* SrH2PbO2BrCl (Cm): r²SCAN V/N 18.8 Å3/atom
* Cd2Fe3Si (R-3m): SevenNet-0 (machine-learned potential) V/N 14.5 Å3/atom
* Hg2ZnSe3 (No. 156), pressure: 4 GPa: HSE V/N 25.6 Å3/atom
* Co4Pd (C2/m): EAM (force field) V/N 12.0 Å3/atom
* TiSn (P63/mmc): PET-OMAD-S (machine-learned potential) V/N 21.4 Å3/atom
* A15 Ta3Au, (001) in-plane biaxial strain of -1%: MACE-MPA-0 (machine-learned potential) V/N 17.1 Å3/atom; vs experimental value: unstrained Ta3Au (Pm-3n): volume = 17.78 Å³/atom (diffraction)
* CdPbF6 (No. 148): GGA-PBEsol V/N 16.3 Å3/atom
* cubic zinc telluride: r²SCAN V/N 28.6 Å3/atom; vs experimental value: volume = 28.08 Å³/atom (diffraction)
* Y3NiAl3Ge2 (P-62m): GGA-PBEsol V/N 18.8 Å3/atom; vs experimental value: volume = 19.31 Å³/atom (diffraction)
* ordered Ta0.5Nb0.5Ru (No. 74): TM V/N 15.7 Å3/atom
* ordered Cd0.8Hg0.2S0.2Te0.8 (No. 160): HISS V/N 32.7 Å3/atom
* InGaAl2N4 (Pmm2): r²SCAN V/N 11.8 Å3/atom